First-principles data

HfZr2N3 (space group Cmcm) by PET-OMAD-S (machine-learned potential) -> bulk modulus 253 GPa
titanium orthosilicate (space group Cmmm) by PET-MAD-S 1.6 (machine-learned potential) -> bulk modulus 255 GPa
InGaAlP3 (space group Cm), -0.8% biaxial strain in the (100) plane by r2SCAN -> longest distance from P to its first shell of neighbours 2.550 Å, strain normal to the (100) plane 0.489 %
MgCd3Zn3Se7 (space group R3m), +4.5% biaxial strain in the (0001) plane by PET-OMat-S (machine-learned potential) -> energy relative to the unstrained cell 27.83 meV/atom, mean in-plane stress, positive in tension 3.474 GPa
CdHgBr4 (space group C2/m) by PBEsol0 -> theoretical smallest direct gap 3.532 eV
titanium dioxide (space group Fd-3m), +2.4% biaxial strain in the (001) plane by PBEsol -> lowest optical phonon at the zone centre (negative if imaginary) 57.42 cm⁻¹, mean electronic relative permittivity 3.245, long-wavelength refractive index (mean over directions) 1.801, birefringence (extraordinary less ordinary index) -0.061 [expt.: unstrained TiO2 (phase not stated): refractive index = 2.58; unstrained TiO2 (rutile, P42/mnm): electronic permittivity = 7.37 (weighted mean over directions), size of the birefringence = 0.287 (mean value)]
Y2AgGa (space group P4/mmm) by PBE -> bulk modulus 66 GPa
ScInN2 (space group R-3m) by r2SCAN+rVV10 (remark: doubtful: it includes the strain energy of another functional's geometry) -> energy of formation -1.14 eV per atom
copper(I) chloride (space group I4_1/amd) by PET-MAD-S 1.6+D3(BJ) (machine-learned potential) -> energy of formation -0.53 eV per atom [expt.: CuCl (nantokite, F-43m): formation enthalpy = -137.2 kJ/mol (298 K)]
HfZr2TiSe8 (space group Amm2) by PBEsol -> density 5.618 g/cm³, mean distance to the nearest neighbour 2.549 Å, lattice constant a 3.679 Å, lattice constant b 10.51 Å, lattice constant c 15.91 Å, mean distance from the Se site to its 2 nearest neighbours 2.585 Å
Ba2Hf2O5S (space group I4/mmm), -2.25% uniaxial strain along [110], other dimensions held by PBE -> theoretical smallest direct gap 2.056 eV
TaMo2N3 (space group P-6m2), +1% uniaxial strain along [0001] by PBEsol -> lattice constant a 2.847 Å, lattice constant c 17.27 Å, density 11.36 g/cm³, mean distance to the nearest neighbour 2.179 Å, shortest distance from N to its first shell of neighbours 2.161 Å, longest distance from N to its first shell of neighbours 2.216 Å
indium (space group Pm-3m) by PBEsol -> density of states within about 0.2 eV of the Fermi level 0.534 states/eV per atom, mean Fermi velocity 13.45 10⁵ m/s
Hf4TaC5 (space group R-3m), +2% biaxial strain in the (10-10) plane by r2SCAN -> density of states within about 0.2 eV of the Fermi level 0.181 states/eV per atom
Zr2GeSiO8 (space group I-4), -2.4% uniaxial strain along [001] by MACE-MPA-0 (machine-learned potential) -> volume 10.5 Å³ per atom
SbSeS (space group C2/m) by vdW-DF-C09 (remark: doubtful) -> hole mass (harmonic mean over directions) 0.339 m_e
TaSiC2 (space group P3m1), P3m1 order with 25% unlike pairs by PBE (remark: doubtful: it includes the strain energy of another functional's geometry) -> energy of formation 0.00 eV per atom
Li2Pt (space group P6/mmm) by PET-OMat-S (machine-learned potential) (remark: without LO-TO splitting) -> top optical phonon 492 cm⁻¹
CoCu3 (space group Cmmm) by PBE -> net moment 0.33 μB per atom
Fe2PtPd (space group Pmmm) by PW91 -> net moment 1.62 μB per atom
Pb3ZrHf2O9 (space group P4mm) by PBE -> hole mass (harmonic mean over directions) 0.597 m_e
RuAg (space group Cmmm) by MACE-MPA-0 (machine-learned potential) -> volume 15.9 Å³ per atom
MgZnO2 (space group Pm) by PBE -> shortest distance from Mg to its first shell of neighbours 1.980 Å, longest distance from Mg to its first shell of neighbours 2.004 Å
sodium chloride (space group Fm-3m), on the lattice of NaBr by PBE (remark: doubtful) -> static permittivity 17.5 [expt.: unstrained NaCl (halite, Fm-3m): static permittivity = 5.9 (at 1 MHz)]
TaSnS2Se2, freestanding sheet, +1.6% biaxial strain in its plane by PBE (remark: doubtful) -> work function 5.41 eV
γ-MoC (space group P-6m2) by PBE+rVV10L -> volume 10.3 Å³ per atom
AgCu11Al4 (space group P-4m2), +0.5% biaxial strain in the (001) plane by EAM (force field) (remark: doubtful: it relaxed to a cell whose proportions differ from the given one's by over 8%) -> volume 13.7 Å³ per atom
ZrTiTe4 (space group Cmc2_1) by PBE+D3(BJ) -> density 6.877 g/cm³, mean distance to the nearest neighbour 2.745 Å, lattice constant a 3.686 Å, lattice constant b 14.72 Å, lattice constant c 11.56 Å, mean distance from the Ti site to its 4 nearest neighbours 2.712 Å
chalcopyrite BeSiN2 (space group I-42d) by PBEsol -> lattice constant a 4.051 Å, lattice constant c 8.130 Å, density 3.241 g/cm³, mean distance to the nearest neighbour 1.752 Å, shortest distance from Be to its first shell of neighbours 1.765 Å, longest distance from Be to its first shell of neighbours 1.765 Å [expt.: BeSiN2 (wurtzite, P63mc): density = 3.12 g/cm³ (pycnometric)]
CdZn4S5 (space group R3m), +2.25% uniaxial strain along [0001] by PBE+D3(BJ) -> theoretical band gap 1.52 eV [expt.: CdZn4S5 (alloy, F-43m): band gap = 3.25 eV (film, 190 nm, optical absorption)]
ScCu2GaO4 (space group P-3m1), +1.5% biaxial strain in the (0001) plane by MACE-MPA-0 (machine-learned potential) -> lowest optical phonon at the zone centre (negative if imaginary) 52.50 cm⁻¹
NaSnN (space group P6_3mc), -3% uniaxial strain along [0001], other dimensions held by r2SCAN -> theoretical smallest direct gap 1.832 eV